Calculated properties

Formula	Space group	Case	Method	Aqueous decomposition free energy ΔG_pbx at 0.6 V and pH 7 [eV/atom]	Proportion of atoms other than O and H forming aqueous or gaseous species at 0.6 V and pH 7 [%]	Volume ratio of oxygen-containing solid products to the parent phase at pH 7 and 0.6 V
L10 NiPt	P4/mmm	pH: 7	a Pourbaix diagram (r²SCAN, with tabulated energies of ions and oxides)	0.47	50	0.0